Simulation summary

Task: estimate the PBEsol result for Rb2GeClBr5 [I4mm] (+0.8% biaxial strain in the (001) plane) (remark: doubtful).
Answer: hole mass (harmonic mean over directions) 1.072 m_e

Q: What does GW (G0W0@r2SCAN) give for Rb2TlPO4 [Imm2, orthorhombic]?
A: The theoretical smallest direct gap is 5.877 eV and the median energy of the optical transitions is 12.20 eV.

Task: estimate the r²SCAN result for Sb3GaS4Te2 [Cm, monoclinic].
Answer: mean distance from the Sb site to its 4 nearest neighbours 2.860 Å

Task: estimate the v2-sregTM result for V2AlB2 [Cmmm, orthorhombic].
Answer: magnetic moment 0.32 μB/atom

Task: estimate the PET-OMat-S (machine-learned potential) result for Cr3FeCo4 [P2/m].
Answer: transverse speed of sound in a polycrystal 3.721 km/s and elastic Debye temperature 558.9 K

Q: What does HSE06 give for CsIBr [C2/m, monoclinic] (ordered, space group C2/m, 100% unlike pairs)?
A: The theoretical band gap is 2.93 eV.

Q: What does PET-OMat-S (machine-learned potential) give for Hf2Co2Zn [P4/mbm, tetragonal]?
A: The elastic constant C44 is 64.55 GPa, the Poisson's ratio (Hill average) is 0.371, the longitudinal speed of sound in a polycrystal is 3.885 km/s, the transverse speed of sound in a polycrystal is 1.760 km/s and the elastic Debye temperature is 236.0 K.

Task: estimate the r2SCAN+D3(BJ) result for GeCl3F3Si [C2/m].
Answer: volume 23.1 Å³/atom

Task: estimate the PBEsol result for Co3Ni4 [I4/mmm, tetragonal] (external pressure of 2 GPa).
Answer: magnetic moment 1.03 μB/atom

Task: estimate the r2SCAN+rVV10 result for C4H4Cl2HgN2O [P2_1/c, monoclinic] (external pressure of 1.5 GPa).
Answer: electron effective mass 1.88 m_e

Task: estimate the PBEsol result for NbWC2 [Pmm2, orthorhombic] (+3% strain applied along the [100] axis).
Answer: volume 11.0 Å³/atom

Task: estimate the PET-MAD-S 1.6 (machine-learned potential) result for HfTi7O16 [P1, triclinic] (-1% strain applied along the [001] axis).
Answer: energy relative to the unstrained cell 0.596 meV/atom and uniaxial stress, positive in tension -1.651 GPa

When unstrained S (Fddd) is measured, the band gap is 2.5 eV.
Task: estimate the r2SCAN+D3(BJ) result for sulphur [P3_221, trigonal] (under biaxial strain of +1.5% in the (11-20) plane).
Answer: theoretical band gap 2.07 eV

Q: What does PBEsol give for Sc4AsO4 [I4/m, tetragonal]?
A: The volume is 13.2 Å³/atom.

Q: What does DD-r2SCANH give for C16H8F6O6S2 [P-1] (at 0.5 GPa)?
A: The theoretical smallest direct gap is 4.101 eV.

Task: estimate the HSE06@PBE result for Zn6SSe2Te3 [Pm, monoclinic].
Answer: theoretical smallest direct gap 1.857 eV

Task: estimate the HSE06 result for Sc4La4Sb3As [Amm2, orthorhombic].
Answer: theoretical band gap 0.00 eV

Q: What does LDA give for Ti3MoB4 [R-3m]?
A: The density of states within about 0.2 eV of the Fermi level is 0.410 states/eV per atom.

Q: What does PBEsol give for Ba4Ta2O9 [P6_3/m, hexagonal] (-2.4% strain applied along the [1-100] axis)?
A: The energy relative to the unstrained cell is 3.242 meV/atom and the uniaxial stress, positive in tension is -2.332 GPa.

Q: What does TASK give for C12H8AgN5O3 [C2, monoclinic]?
A: The theoretical band gap is 2.15 eV.

Task: estimate the PBEsol result for CoNi3Ag4 [R3m, rhombohedral].
Answer: volume 13.6 Å³/atom

Q: What does PBEsol give for CaNi5 [P6/mmm, hexagonal]?
A: The density of states within about 0.2 eV of the Fermi level is 1.292 states/eV per atom, the spin polarisation near the Fermi level is -39.76 % and the largest spin moment on one atom is 0.462 μB.

Experimentally, unstrained Nb2O5 (C2/m) has a volume of 14.64 Å³/atom (diffraction).
Task: estimate the PBEsol result for R-niobium(V) oxide (under biaxial strain of +0.75% in the (100) plane).
Answer: volume 14.0 Å³/atom

Task: estimate the PBEsol result for MnBBiO [Pmc2_1, orthorhombic].
Answer: formation energy -0.37 eV/atom

Q: What does r²SCAN give for Ti2Cu3Ag3 [Pmm2, orthorhombic] (under biaxial strain of +2.4% in the (001) plane)?
A: The lattice constant a is 4.587 Å, the lattice constant b is 5.840 Å, the lattice constant c is 4.566 Å, the density is 8.282 g/cm³, the mean distance to the nearest neighbour is 2.662 Å and the shortest distance from Ti to its first shell of neighbours is 2.672 Å.

Q: What does HSE06 give for Ir2Te [P63/mmc]?
A: The bulk modulus is 209 GPa.

Task: estimate the SevenNet-l3i5 (machine-learned potential) result for gadolinium stannate [Fd-3m, cubic].
Answer: volume 13.5 Å³/atom

Experimentally, PdSbSe (P213) has a volume of 21.02 Å³/atom (diffraction).
Task: estimate the r²SCAN result for PdSbSe [P2_13, cubic].
Answer: volume 21.7 Å³/atom

Task: estimate the r²SCAN result for KTlGe2H6 [Pm, monoclinic].
Answer: formation energy 0.01 eV/atom

Q: What does HSE06+D3(BJ) give for C8H8BrNO2 [P2_1, monoclinic] (external pressure of 4 GPa)?
A: The theoretical band gap is 3.24 eV.

Q: What does LDA give for C10H12As2O4 [P-1] (remark: doubtful: it includes the strain energy of another functional's geometry)?
A: The formation energy is -0.28 eV/atom.

Task: estimate the PBEsol result for Ni6BBi2 [Fm-3m] (+1% uniaxial strain along [110]).
Answer: density of states within about 0.2 eV of the Fermi level 0.889 states/eV per atom, energy relative to the unstrained cell 0.147 meV/atom and uniaxial stress, positive in tension 0.496 GPa